Computed values

Calculations on Ca3SiO in Pm-3m with PET-MAD-S 1.6 (machine-learned potential) yield a volume of 20.7 Å³ per atom. Experimentally, Ca3SiO (Pnma) has a volume of 20.98 Å³/atom (diffraction). With SevenNet-0 (machine-learned potential), we obtain for bcc Mo a volume of 15.9 Å³ per atom. In the lab, it shows a volume of 15.58 Å³/atom (diffraction). Calculations on Sc3Al2InN6 in P1, triclinic (Cm order) with PBEsol yield a volume of 10.5 Å³ per atom. Calculations on CaSnMoO6 in P312, trigonal with r2SCAN yield a volume of 13.3 Å³ per atom. With PBE+U, we obtain for K14Co2O9 in P-3 a volume of 21.0 Å³ per atom. With MACE-MPA-0 (machine-learned potential), we obtain for K2NiO2 in I4/mmm, tetragonal a volume of 21.3 Å³ per atom. In experiments on it, the volume is 20.06 Å³/atom (diffraction). Calculations on rhombohedral KNbO3 in R3m (+2% biaxial strain in the (0001) plane) with PBEsol yield a volume of 13.2 Å³ per atom. Measurements on unstrained KNbO3 (P4mm) find a volume of 12.98 Å³/atom (diffraction). With SevenNet-l3i5 (machine-learned potential), we obtain for CaPbTi2O6 in P4/mmm, tetragonal a volume of 12.1 Å³ per atom. With SevenNet-0+D3(BJ) (machine-learned potential), we obtain for ordered SrZr0.5Hf0.5O3 in Amm2, orthorhombic a volume of 14.3 Å³ per atom. Calculations on AgCuCoSn in F-43m (at 10 GPa) with SevenNet-l3i5 (machine-learned potential) yield a volume of 14.4 Å³ per atom. With PBE, we obtain for ScGaTa2O8 in Imm2, orthorhombic (at 10 GPa) a volume of 11.2 Å³ per atom. With r2SCAN, we obtain for Ti3C2Ta in P6_3/mmc, hexagonal a volume of 13.0 Å³ per atom. With rigid-ion Morse (force field), we obtain for akimotoite (MgSiO3) in R-3 (-2% biaxial strain in the (0001) plane) a volume of 9.0 Å³ per atom. Experimentally, unstrained MgSiO3 (R-3) has a volume of 8.75 Å³/atom (diffraction). Calculations on Sr2AgAuSb2 in P-6m2 with PBE yield a volume of 29.0 Å³ per atom. Calculations on 8H-SiC (-4.5% uniaxial strain along [0001]) with r2SCAN+D3(BJ) yield a volume of 9.9 Å³ per atom. When unstrained SiC (8-layer polytype, P63mc) is measured, the volume is 10.34 Å³/atom (diffraction). With AM05, we obtain for tetragonal WSi2 in I4/mmm, tetragonal (-2.25% biaxial strain in the (100) plane) a volume of 12.9 Å³ per atom. In experiments on unstrained WSi2 (I4/mmm), the volume is 13.48 Å³/atom (diffraction). With r2SCAN, we obtain for InBeAs in P6_3/mmc, hexagonal a volume of 20.8 Å³ per atom. With PET-OMat-S (machine-learned potential), we obtain for BaFe2P2 in I4/mmm, tetragonal a volume of 18.1 Å³ per atom. Experiment gives BaFe2P2 (I4/mmm) a volume of 18.35 Å³/atom (diffraction). With r2SCAN, we obtain for SrCd in Pm-3m, cubic a volume of 32.8 Å³ per atom. When it is measured, the volume is 32.07 Å³/atom (diffraction). Calculations on TaSiCSn in Pmm2, orthorhombic (at 2.5 GPa) with PET-OMat-S (machine-learned potential) yield a volume of 16.8 Å³ per atom. With LDA, we obtain for Ta2Nb2TiMoN6 in P-6, hexagonal a volume of 10.8 Å³ per atom. With EAM (force field), we obtain for PtAg4 in Immm, orthorhombic a volume of 16.2 Å³ per atom. With GFN1-xTB (tight binding), we obtain for WNbS2Se2 in P3m1 (+2.4% biaxial strain in the (0001) plane) a volume of 18.3 Å³ per atom. With r2SCAN+D3(BJ), we obtain for SnPtSe4 in P2/m, monoclinic a volume of 23.6 Å³ per atom.